Simulation summary

- In₂Rb₂SiGe₃O₁₂ [P1]: DFT-LDA calculated band gap 2.55 eV
- Rh₂LaSi₂N [I4/mmm], biaxially strained by +4.5% in the (100) plane: PET-OMAD-S (machine-learned potential) (remark: without LO-TO splitting) top optical phonon 814 cm-1
- Hf2TiC2 [R-3m]: DFT (r2SCAN) resistivity from phonons at 300 K (in the basal plane) 21.01 μΩ cm, resistivity from phonons at 300 K (along c) 31.88 μΩ cm, electron-phonon coupling constant λ 0.291, electrons' mean free path at 300 K 8.068 nm
- Ta₂Se [P4/nmm], biaxially strained by +2% in the (001) plane: SCAN+rVV10 volume 19.3 Å³/atom; vs experiment: unstrained Ta2Se (P4/nmm): volume 18.67 Å³/atom (diffraction)
- NiHfP [P-6m2], biaxially strained by +2.4% in the (0001) plane: DFT (r2SCAN) density of states within about 0.2 eV of the Fermi level 0.535 states/eV per atom, mean Fermi velocity 4.267 10⁵ m/s, energy relative to the unstrained cell 19.89 meV/atom, mean in-plane stress, positive in tension 8.962 GPa
- AlB2 [P6/mmm], +1% uniaxial strain along [0001], other dimensions held: DFT-LDA density of states within about 0.2 eV of the Fermi level 0.124 states/eV per atom, energy relative to the unstrained cell 1.292 meV/atom, uniaxial stress, positive in tension 4.733 GPa
- BiKS₂ [P-3m1]: SCAN volume 27.3 Å³/atom; vs experiment: BiKS2 (R-3m): volume 27.18 Å³/atom (293 K, diffraction)
- 1T-MnSe₂ [P-3m1]: DFT (PBEsol) density of states within about 0.4 eV of the Fermi level 0.567 states/eV per atom, spin polarisation near the Fermi level -14.40 %, largest spin moment on one atom 3.029 μB; vs experiment: MnSe2 (pyrite, Pa-3): ordered moment 5 μB (for Mn)
- SrYAl4 [F-43m], -0.5% biaxial strain in the (110) plane: DFT-LDA volume 20.3 Å³/atom
- Sb₃Te₂ [R-3m]: hybrid DFT (HSE06) (remark: without LO-TO splitting) top optical phonon 173 cm-1
- V₂NbC₂ [R-3m]: PET-OMAD-S (machine-learned potential) (remark: without LO-TO splitting) top optical phonon 638 cm-1
- TiTaV2Ge2 [P4mm]: PBEsol+DMFT largest lasting moment of a d shell in the paramagnet 0.143 μB, largest instantaneous moment of a d shell 1.821 μB, mass enhancement of the quasiparticles 1.176